Computed values

[HSE06 hybrid DFT] P5S (Pm): calculated band gap = 1.14 eV
[HSE06 hybrid DFT] GeSe (Cmc21): calculated band gap = 1.30 eV [observed: GeSe (Pnma): band gap = 1.13 eV (single crystal, room-temperature absorption)]
[HSE06 hybrid DFT] Rb2GaBrF4 (P4/mmm): calculated band gap = 3.91 eV
[HSE06 hybrid DFT] W2Cs2O7 (R-3m, No. 166): calculated band gap = 6.02 eV
[DFT (PBEsol)] Ni3HgBiS2 (R-3m): calculated band gap = 0.00 eV
[DD-RSH-CAM with spin-orbit coupling] K3InP2 (Ibam): calculated band gap = 1.99 eV
[DFT (PBEsol)] Ac2MgHfO6 (P21/c): calculated band gap = 3.85 eV
[DFT (PBE)] Cu3TaSe3S (R3m): calculated band gap = 1.64 eV
[HSE06 hybrid DFT] Zn5SbTe3Br (P1, No. 1): calculated band gap = 2.04 eV
[HSE06 hybrid DFT] Pb3O4H2 (P-42_1c, No. 114): calculated band gap = 3.70 eV
[r2SCAN meta-GGA] half-Heusler SnCuMg: calculated band gap = 0.00 eV
[HSE06 hybrid DFT] Bi2S3 (Pnma, No. 62): calculated band gap = 1.87 eV [observed: Bi2S3 (phase not stated): band gap = 1.3 eV (direct, approximate)]
[DD-r²SCANH with spin-orbit coupling] CuLi4SbO5 (C2/m, No. 12): calculated band gap = 4.59 eV
[r²SCAN+rVV10] CeLiON (P4/nmm, No. 129): calculated band gap = 1.28 eV
[r²SCAN+rVV10] CdCsSb (P2_13, No. 198): calculated band gap = 0.95 eV
[optB86b-vdW] Al2Mg2Se5 (P-3m1, No. 164): calculated band gap = 1.17 eV
[r2SCAN meta-GGA] ordered SrPd9Sb1.5P3.5 (P3m1, No. 156): calculated band gap = 0.00 eV
[r2SCAN meta-GGA] TaNb2GaC2 (P63/mmc): calculated band gap = 0.00 eV
[r2SCAN meta-GGA] Ga2BeI4 (P2_1, No. 4): calculated band gap = 2.88 eV
[r²SCAN+rVV10] Na2TiSe2S (C2/c): calculated band gap = 1.03 eV
[r²SCAN+rVV10] monoclinic Cu2SiS3: calculated band gap = 1.65 eV [observed: band gap = 2.56 eV (powder)]
[HSE06 hybrid DFT] Cr2S3 (R-3c, No. 167): calculated band gap = 1.48 eV [observed: Cr2S3 (R-3): band gap = 0.98 eV (powder, UV-Vis absorption)]
[r²SCAN+rVV10] PbSnW2O8 (P1): calculated band gap = 2.85 eV
[HSE06 hybrid DFT] CuLaAsI (P-3m1, No. 164): calculated band gap = 1.41 eV
[HSE06 hybrid DFT] CdNaF3 (Pnma, No. 62): calculated band gap = 5.34 eV
[G0W0 with spin-orbit coupling] Li3PH2 (Pmc2_1, No. 26): calculated band gap = 3.56 eV
[r²SCAN+rVV10] Hg3AsSe4Br (P63mc): calculated band gap = 1.43 eV [observed: band gap = 2.1 eV (optical absorption)]
[DD-r²SCANH with spin-orbit coupling] InO(OH) (Pmn21): calculated band gap = 4.80 eV [observed: optical gap = 3.7 eV (at an unstated temperature, by diffuse reflectance, on a powder)]
[HSE06 hybrid DFT] Cd4P5I (I-4, No. 82): calculated band gap = 1.98 eV
[DD-r²SCANH with spin-orbit coupling] layered perovskite TiLaKO4: calculated band gap = 5.10 eV [observed: band gap = 4.09 eV (powder)]
[HSE06 hybrid DFT] Mn3SeS2 (P6_3/mmc, No. 194): calculated band gap = 2.39 eV
[rev-vdW-DF2] InI (Cmcm, No. 63): calculated band gap = 1.24 eV